First-principles data

* Mn<sub>2</sub>OCl<sub>2</sub> (Fdd2, No. 43): hybrid DFT (HSE06) theoretical minimum vertical gap between the valence and conduction bands 4.11 eV, density 3.53 g cm⁻³
* K<sub>2</sub>ThO<sub>3</sub> (C2/c, No. 15): DFT-PBE theoretical minimum vertical gap between the valence and conduction bands 3.78 eV
* Cu<sub>2</sub>CdCl<sub>4</sub> (I-4, No. 82): hybrid DFT (HSE06) theoretical minimum vertical gap between the valence and conduction bands 2.48 eV
* MnFe<sub>2</sub>Se<sub>4</sub> (I222, No. 23): hybrid DFT (HSE06) theoretical minimum vertical gap between the valence and conduction bands 2.05 eV
* CaCu<sub>2</sub>S<sub>2</sub> (P-3m1, No. 164): HSEsol theoretical minimum vertical gap between the valence and conduction bands 2.43 eV, density 4.57 g cm⁻³, signed distance to the hull of all other phases (positive above) -30 meV atom⁻¹
* CaNiO<sub>2</sub> (Fd-3m, No. 227): r²SCAN+U theoretical minimum vertical gap between the valence and conduction bands 4.25 eV
* CsAuI2Cl (I4/mmm): hybrid DFT (HSE06) theoretical minimum vertical gap between the valence and conduction bands 1.02 eV
* Li2ZnHfO4 (I-4m2): PBE0 theoretical minimum vertical gap between the valence and conduction bands 6.35 eV, density 6.72 g cm⁻³, signed distance to the hull of all other phases (positive above) 55 meV atom⁻¹
* Ni(OH)<sub>2</sub> (Cm, No. 8): r²SCAN+rVV10 theoretical minimum vertical gap between the valence and conduction bands 2.75 eV; vs experiment: Ni(OH)2 (P-3m1): band gap = 3.5 eV (powder, UV-Vis diffuse reflectance edge)
* Ba<sub>2</sub>ScVO<sub>6</sub> (R-3m, No. 166): hybrid DFT (HSE06) theoretical minimum vertical gap between the valence and conduction bands 2.76 eV
* K<sub>2</sub>AuAs (Cmcm, No. 63): hybrid DFT (HSE06) theoretical minimum vertical gap between the valence and conduction bands 1.58 eV
* K<sub>2</sub>SO<sub>4</sub> (P-3m1, No. 164): r²SCAN+rVV10 theoretical minimum vertical gap between the valence and conduction bands 6.09 eV
* AlHTe (R-3, No. 148): hybrid DFT (HSE06) theoretical minimum vertical gap between the valence and conduction bands 4.12 eV
* ZrGeBr<sub>6</sub> (R-3, No. 148): HSE06+D3 theoretical minimum vertical gap between the valence and conduction bands 2.63 eV, density 4.64 g cm⁻³, signed distance to the hull of all other phases (positive above) 31 meV atom⁻¹
* Na2CoP2O7 (C2/c): hybrid DFT (HSE06) theoretical minimum vertical gap between the valence and conduction bands 4.93 eV, density 3.32 g cm⁻³
* Mg<sub>3</sub>CrN<sub>4</sub> (I-42m, No. 121): hybrid DFT (HSE06) theoretical minimum vertical gap between the valence and conduction bands 3.20 eV
* K<sub>2</sub>La<sub>2</sub>MnTe<sub>5</sub> (Cm, No. 8): DFT (r2SCAN) theoretical minimum vertical gap between the valence and conduction bands 1.68 eV
* Ca2PdBr2 (P-3m1): hybrid DFT (HSE06) theoretical minimum vertical gap between the valence and conduction bands 1.04 eV
* Pb<sub>3</sub>Pa<sub>2</sub>O<sub>8</sub> (P4/mmm, No. 123): DFT (r2SCAN) theoretical minimum vertical gap between the valence and conduction bands 2.10 eV
* beta-RuP<sub>4</sub> (P-1, No. 2): hybrid DFT (HSE06) theoretical minimum vertical gap between the valence and conduction bands 2.13 eV; vs experiment: band gap = 0.64 eV (h, triclinic, powder, 400 to 550 K, thermal gap, twice the resistivity activation energy, resistivity vs temperature)
* Si7O2N7H3 (P1): DFT (r2SCAN) theoretical minimum vertical gap between the valence and conduction bands 5.93 eV
* GaPaCl6 (R3): DFT (r2SCAN) theoretical minimum vertical gap between the valence and conduction bands 2.15 eV
* Ba2VO4 (P21/c): r²SCAN+U theoretical minimum vertical gap between the valence and conduction bands 1.17 eV
* La<sub>3</sub>AcN<sub>2</sub>Te<sub>3</sub> (Cm, No. 8): r²SCANh theoretical minimum vertical gap between the valence and conduction bands 2.08 eV, density 6.50 g cm⁻³, signed distance to the hull of all other phases (positive above) 18 meV atom⁻¹